Compound  Space group  System  Theory  Remark  Result  experimental value
MgBeSi2As4  I-4  -  PBEsol  without LO-TO splitting  highest Γ-point phonon frequency 479 cm-1  -
YInCu2O4  P2/m  -  r²SCAN  -  average lattice thermal conductivity at room temperature 12.30 W/m-K; direction-averaged lattice contribution to the thermal conductivity at room temperature with every element isotopically pure 12.42 W/m-K  -
Ba2SeH2  P-3m1, #164  at 2 gigapascals  PBEsol  without LO-TO splitting  highest Γ-point phonon frequency 778 cm-1  -
Hf2Si  I4/mcm, #140  under uniaxial strain of -1% in the [110] direction  r²SCAN  without LO-TO splitting  highest Γ-point phonon frequency 355 cm-1  -
Al2PtNb  P4/mmm, #123  under uniaxial strain of +1.5% in the [001] direction  HISS  -  volume per atom 15.4 Å³/atom  -
L12 Ir3Ta  -  -  HSE06  -  density of states N(E) averaged over approximately E_F ± 0.2 eV 0.216 states/eV per atom; average v_F 8.345 10⁵ m/s  -
CdCa4SrSe6  C2/m, #12  (010) plane strained biaxially by -1.2%  r²SCAN  -  lowest zone-centre optic mode frequency (negative when imaginary) 53.71 cm-1; ⟨ε_∞⟩ 5.523; direction-averaged n(0) 2.350  -
CdInPSe  R3m  -  PET-OMAD-S (machine-learned potential)  -  volume per atom 26.7 Å³/atom  -
Al4AgZnAu4Sr2  C2/m, #12  -  PET-OMat-S (machine-learned potential)  -  polycrystalline shear modulus in the Voigt-Reuss-Hill approximation 28.70 GPa; Young's modulus E in the Hill approximation 74.95 GPa; maximum zone-centre vibrational frequency of the computational cell 282.2 cm-1; E_mix (ref. SrAu2AgAl2 and SrAu2ZnAl2, both P-3m1) -3.977 meV per atom; ν (Hill average) 0.306; polycrystalline longitudinal sound velocity 3.570 km s⁻¹  -
Au2SrBa4S7O  Cm, #8  (100) plane strained biaxially by +1.5%  PBEsol  without LO-TO splitting  highest Γ-point phonon frequency 479 cm-1  -
CsSbSTe  R3m  -  HSE06  -  computed minimum direct band gap 2.053 eV; orientationally averaged effective hole mass (harmonic average) 0.573 m0  -
LiTiRhPb  F-43m  -  GW (G0W0 from PBEsol)  -  computed minimum direct band gap 1.712 eV  -
GaSb  R-3m, #166  -  HSE06  doubtful  computed minimum direct band gap 0.704 eV  GaSb (zincblende, F-43m): band gap = 0.81 eV (4 K)
Au3GeBi2  I4/mmm  -  SevenNet-0 (machine-learned potential)  doubtful: it relaxed to a cell whose proportions differ from the given one's by over 8%  elastic stiffness c11 64.34 GPa; elastic stiffness c12 67.72 GPa; elastic stiffness c13 71.95 GPa; elastic stiffness c33 111.2 GPa; elastic stiffness c44 -30.38 GPa  -
TaLiNa2S4  P-42m, #111  under uniaxial strain of -1% in the [100] direction  TPSSh  -  computed minimum direct band gap 4.162 eV  -
ZnCdMgO3  P3m1, #156  -  PBEsol+U  -  computed minimum direct band gap 0.551 eV  -